Calculations on rock-salt MgSe with PBEsol yield a K0 of 65 GPa. Experimentally, MgSe (Fm-3m) has a bulk modulus of 62.8 GPa (powder, energy-dispersive X-ray diffraction under pressure).